Simulation summary

DFT-r2SCAN run on GeSn3S7Se (space group R3m, #160) finished: mean electron effective mass = 0.45 electron masses
RPA@r2SCAN run on CrN2 (space group P63/mmc, #194) finished: formation energy = -0.22 eV per atom
PET-OMat-S (machine-learned potential) run on MnNi3S4 (space group P-43m, #215) finished: bulk modulus = 50 GPa
DD-RSH-CAM run on ordered In0.5Al0.5As (space group P3m1, #156), -3% isotropic strain within the (11-20) plane finished: computed smallest direct gap = 1.439 eV
DFT-PBEsol run on Pd2Sn3 (space group P-3m1, #164) finished: formation energy = -0.37 eV per atom
vdW-DF-cx run on VIr (space group Pm-3m, #221) finished: density of states within about 0.2 eV of the Fermi level = 1.489 states/eV per atom, mean Fermi velocity = 3.061 10⁵ m/s, spin polarisation near the Fermi level = 42.92 %, largest spin moment on one atom = 1.226 μB
MACE-MPA-0 (machine-learned potential) run on Pd5PbGe (space group P4/mmm, #123) finished: bulk modulus = 126 GPa
EAM (force field) run on Ni3Al (space group Cmmm, #65) finished: shear modulus (Hill average) = 84.31 GPa, Young's modulus (Hill average) = 221.8 GPa, energy relative to the Pm-3m structure = 69.54 meV/atom, Poisson's ratio (Hill average) = 0.316, longitudinal speed of sound in a polycrystal = 6.406 km/s, transverse speed of sound in a polycrystal = 3.325 km/s [experiment: Ni3Al (Pm-3m): Young's modulus = 200 GPa, Poisson's ratio = 0.305 (polycrystal, 298 K); Ni3Al (γ', Pm-3m): shear modulus = 77 GPa (polycrystalline average)]
GW (G0W0 from r2SCAN) run on SrCuSeF (space group P4/nmm, #129) finished: computed band gap = 2.43 eV [experiment: SrCuSeF (P4/nmm): optical gap = 2.8 eV (at an unstated temperature, by optical transmission, on a film)]
rev-vdW-DF2 run on HfZr3S3Se5 (space group Cm, #8) finished: hole mass (harmonic mean over directions) = 0.264 m_e
DFT-r2SCAN run on BaAg2Ga (space group R-3m, #166) finished: density = 6.613 g/cm³, mean distance to the nearest neighbour = 2.875 Å, lattice constant a = 4.620 Å, lattice constant c = 17.23 Å, mean distance from the Ag site to its 6 nearest neighbours = 2.778 Å
PET-OMat-S (machine-learned potential) run on SrSn3Ti4O12 (space group Amm2, #38), -1.5% strain along the [010] axis, no transverse cell relaxation finished: energy relative to the unstrained cell = 1.643 meV/atom, uniaxial stress, positive in tension = -2.497 GPa